First-principles data

Q: What does r2SCAN give for CIPS (CuInP2S6)?
A: The volume is 22.1 Å³/atom.

Task: estimate the r²SCAN+rVV10 result for V_Te (q = 0) in Os1 Sb1 Te1 [P21/c, #14] (Te-rich).
Answer: formation energy 4.53 eV

Q: What does HSE06 give for TlLa7Nb24O72 [Cm]?
A: The calculated band gap is 3.21 eV.

Q: What does r²SCAN+rVV10 give for Cs1 S4 Sb2 [P-1, #2]?
A: The bulk modulus is 22 GPa.

Task: estimate the the study of a defect (r²SCAN+rVV10, against HSE06's band edges) result for interstitial F in HgCdTe2 [P-4m2].
Answer: defect's formation energy in mid-gap, under the growth that favours it 1.01 eV and interstitial's formation energy in mid-gap, from its element -2.27 eV

Task: estimate the r2SCAN result for Hf36CSe18 [P3m1] (no spin).
Answer: density 11.44 g/cm³, cohesive energy 6.05 eV/atom and states at Fermi level 0.291 per eV per atom

Q: What does r2SCAN give for the (001) surface of La17Sc6MoO36 [P1]?
A: The surface energy is 0.97 J/m2.

Task: estimate the r2SCAN result for the (1 1 1) surface of strontium lead chloride (Sr3PbCl8) [I4/mmm, #139].
Answer: surface energy 0.26 J/m2

Task: estimate the r2SCAN result for the Ho-Ni-Ga compound Ho6Ni2Ga [Immm, #71].
Answer: formation energy -0.40 eV/atom

Task: estimate the r²SCAN+rVV10 result for potassium zinc selenide (K2ZnSe2) [Ibam, #72].
Answer: volume 28.7 Å³/atom

Q: What does r²SCAN+rVV10 give for MgRh3In3 [R-3m]?
A: The volume is 17.8 Å³/atom.

Task: estimate the a Pourbaix diagram (r²SCAN, with tabulated energies of ions and oxides) result for Ba3 Ca2 N6 Si2 [C2/c, #15] (pH: 7).
Answer: driving force to decompose in water at pH 7 and 1.23 V 3.65 eV per atom, share of its atoms other than O and H that dissolve or leave as gas at pH 7 and 1.23 V 100 % and volume of the solids with oxygen that it turns into at pH 7 and 1.23 V, over its own 0.0

Task: estimate the the study of doping limits (r²SCAN, against HSE06's band edges) result for Ca3Ga2Ge4O14 [C2].
Answer: n-type doping limit below the conduction-band bottom 0.95 eV and p-type doping limit above the valence-band top 2.59 eV

Q: What does HSE06 give for strontium calcium oxide (SrCa3O4) [Cmmm, #65]?
A: The calculated least direct gap is 5.09 eV.

Q: What does r2SCAN give for the (2 1 0) surface of Nb-Ni compound NbNi2 [Fd-3m, #227]?
A: The surface energy is 2.68 J/m2.

Task: estimate the optB86b-vdW result for titanium telluride (TiTe3) [P21/m, #11].
Answer: volume 26.9 Å³/atom

Task: estimate the derived from HSE06, and from the study of doping limits (r²SCAN+rVV10, against HSE06's band edges) result for Tl2Cu2SnTe4 [Fmm2].
Answer: span between the two doping limits 0.30 eV

Q: What does r²SCAN+rVV10 give for the (021) surface of RhSe2Cl7 [P21/c]?
A: The surface energy is 0.14 J/m2.

Q: What does HSE06 with spin-orbit coupling where it matters, averaged at 300 K, over all directions give for Ba1 Cd1 Se4 Si1 [Ama2, #40]?
A: The mean hole mass in HSE06 is 0.97 mₑ.

Task: estimate the r²SCAN, against HSE06's band edges result for a vanadium substitutional on Y in yttrium scandium oxide (Y3ScO6) [Ia-3, #206].
Answer: defect's donor level, below the conduction-band bottom 2.40 eV, defect's acceptor level, above the valence-band top 4.30 eV, defect's deepest level, from the nearer band edge 2.40 eV, peak of the defect's emission 1.89 eV and defect's classical barrier to capture 0.83 eV

Q: What does PBEsol give for yttrium copper silicide (Y3Cu4Si4) [Immm, #71]?
A: The formation energy is -0.70 eV/atom.

Q: What does r²SCAN+rVV10 give for MnNiP [P-62m]?
A: The density is 6.86 g/cm³, the energy above competing phases is -62 meV/atom, the cohesive energy is 4.62 eV/atom and the states at Fermi level is 0.26 per eV per atom.

Task: estimate the the study of adsorption in HSE06 (starting from r²SCAN's structures) result for the (0 0 1) surface of Sc-Mo compound Sc2Mo [P4/nmm, #129].
Answer: adsorption energy of H by HSE06 -0.88 eV

Q: What does r²SCAN+rVV10 give for Bi4 Ge1 S7 [P-3m1, #164]?
A: The density is 6.26 g/cm³, the energy above competing phases is 55 meV/atom and the cohesive energy is 3.36 eV/atom.

Task: estimate the r2SCAN result for the Pd-Cd-Al compound Pd2CdAl [Fm-3m, #225].
Answer: formation energy -0.62 eV/atom

Q: What does r2SCAN give for praseodymium cobalt germanide (PrCoGe) [P4/nmm, #129] (no spin)?
A: The formation energy is -0.53 eV/atom.

Q: What does r2SCAN give for the (10-11) surface of Rh-Pt-Sn compound Rh2PtSn4 [R-3m, #166]?
A: The surface energy is 1.00 J/m2.

Task: estimate the r2SCAN result for C1 S2 Sc4 [Cmmm, #65].
Answer: shear modulus 65 GPa and Young's modulus 158 GPa

Q: What does r²SCAN+rVV10 give for sodium barium tungsten arsenide (Na15Ba12WAs16) [P1, #1]?
A: The density is 4.48 g/cm³, the energy above competing phases is 53 meV/atom and the cohesive energy is 3.22 eV/atom.

Task: estimate the HSE06, as a correction to r²SCAN+rVV10 result for orthorhombic ZnSnN2 (0 1 0) [Pna21, #33].
Answer: ionisation energy by HSE06 6.12 eV and electron affinity by HSE06 at the most stable face 4.62 eV

Task: estimate the r²SCAN+rVV10 result for 2H-VTe2 (0001).
Answer: surface energy 0.18 J/m2

Q: What does r2SCAN give for F1 Si3 Ta5 [P63/mcm, #193]?
A: The net magnetic moment is 0.00 μB/atom.